pyrite-type CdSe₂, +1% biaxial strain in the (001) plane by DFT-PBE -> electron effective mass m* 0.43 m₀
MoWS₄ (space group C2/m, no. 12) by MACE-MPA-0+D3(BJ) (machine-learned potential) -> volume 18.0 Å³/atom
Cd3ZnN (space group Pm-3m) by DFT (LDA) -> DOS within ~0.2 eV of E_F 0.496 states/eV per atom
CuAu-ordered GaAlN₂ by DFT-PBE (remark: doubtful: it includes the strain energy of another functional's geometry) -> ΔE_f -0.92 eV atom⁻¹
CaCu5-type LaNi₅ by DFT (LDA) (remark: doubtful) -> volume 13.2 Å³/atom; vs observed: volume = 14.42 Å³/atom (diffraction)
ScGaN₂ (space group C2/m, no. 12), +3% biaxial strain in the (001) plane by DFT-PBE -> volume 11.1 Å³/atom
Ca₂CrO₄ (space group I4/mmm, no. 139), +1.5% biaxial strain in the (001) plane by MACE-MPA-0 (machine-learned potential) -> volume 12.4 Å³/atom
L12 Fe₃Ga, -1.6% uniaxial strain along [001] by DFT (LDA) -> net magnetization 1.61 Bohr magnetons per atom